Simulation summary

monoclinic ordered K0.5Na0.5IO3 (space group P2_1/c, No. 14)
functional: r²SCAN
V/N: 17.0 Å3/atom

cubic K4MgI6 (space group Im-3m, No. 229)
functional: r2SCAN+rVV10
V/N: 44.0 Å3/atom

W3Pt (space group Pm-3n)
functional: r²SCAN
V/N: 15.7 Å3/atom

hexagonal TlMo3Se3 (space group P6_3/m, No. 176)
functional: r2SCAN+rVV10
V/N: 22.4 Å3/atom

orthorhombic LaYAu2 (space group Amm2, No. 38)
functional: r²SCAN
V/N: 25.8 Å3/atom

orthorhombic CsCu2Cl3 (space group Cmcm, No. 63)
functional: r2SCAN+rVV10
V/N: 24.5 Å3/atom
lab value: volume = 26.32 Å³/atom (diffraction)

AgCdGaTe3 (space group Cm)
functional: HSE06+D3
V/N: 30.7 Å3/atom

trigonal RbTl2Cr3O12 (space group P-3, No. 147)
functional: r2SCAN+rVV10
V/N: 15.4 Å3/atom

tetragonal ScRu2Si2 (space group I4/mmm, No. 139)
functional: PBEsol
V/N: 15.5 Å3/atom

Hf2SeS5 (space group Pm)
functional: HSE06+D3
V/N: 20.0 Å3/atom

rhombohedral BeNiF6 (space group R-3, No. 148)
functional: r²SCAN
V/N: 9.2 Å3/atom

monoclinic LaFeBeB (space group Pc, No. 7), treated as non-magnetic
functional: r2SCAN+rVV10
V/N: 14.3 Å3/atom

Cs2PdPb6 (space group P-62m)
functional: r2SCAN+rVV10
V/N: 38.2 Å3/atom

Rb2Cd2SnSb (space group P4mm)
functional: r²SCAN
V/N: 34.5 Å3/atom

orthorhombic AgMgVO4 (space group Cmcm, No. 63)
functional: r2SCAN+rVV10
V/N: 11.9 Å3/atom

triclinic NbS2Br2 (space group P-1, No. 2)
functional: r2SCAN+rVV10
V/N: 24.5 Å3/atom

tetragonal SrHg2Ga2 (space group I4/mmm, No. 139)
functional: PBEsol
V/N: 23.4 Å3/atom

rhombohedral AlCl3F6 (space group R-3, No. 148)
functional: vdW-DF3-opt2
V/N: 17.2 Å3/atom

cubic Na3ScF6 (space group Fm-3m, No. 225)
functional: r2SCAN+rVV10
V/N: 14.0 Å3/atom
lab value: Na3ScF6 (P21/c): volume = 13.20 Å³/atom (diffraction)

tetragonal SrGa6Al2 (space group P4/mmm, No. 123)
functional: r2SCAN+rVV10
V/N: 18.9 Å3/atom

tetragonal MoP (space group I4_1md, No. 109)
functional: r²SCAN
V/N: 14.4 Å3/atom
lab value: MoP (P-6m2): volume = 14.35 Å³/atom (diffraction)

orthorhombic K2PtP2 (space group Cmcm, No. 63)
functional: r2SCAN+rVV10
V/N: 26.7 Å3/atom

hexagonal Mg2Zn3Ga (space group P6_3/mmc, No. 194)
functional: r²SCAN
V/N: 16.5 Å3/atom

orthorhombic ordered Cs0.5Na0.5P (space group P2_12_12_1, No. 19)
functional: r2SCAN+rVV10
V/N: 28.6 Å3/atom

tetragonal Na2LiRhSn4 (space group P4/mmm, No. 123)
functional: r2SCAN+rVV10
V/N: 21.2 Å3/atom

cubic NaIrH3 (space group Pm-3m, No. 221)
functional: PBEsol
V/N: 8.8 Å3/atom

tetragonal K2(N3)I (space group P4/mbm, No. 127)
functional: r²SCAN
V/N: 23.7 Å3/atom

BiBO3 (space group R3m)
functional: r²SCAN
V/N: 12.3 Å3/atom
lab value: BiBO3 (P21/c): volume = 13.07 Å³/atom (diffraction)

WC-type ZrTe
functional: r²SCAN
V/N: 24.3 Å3/atom
lab value: volume = 23.63 Å³/atom (diffraction)

trigonal RbBe2F5 (space group P321, No. 150)
functional: r²SCAN
V/N: 14.4 Å3/atom
lab value: RbBe2F5 (P1): volume = 14.31 Å³/atom (diffraction)

Cu3BeScTe4 (space group P-43m)
functional: r²SCAN
V/N: 23.8 Å3/atom

rhombohedral Ca2Ti3O8 (space group R-3m, No. 166)
functional: r²SCAN
V/N: 12.3 Å3/atom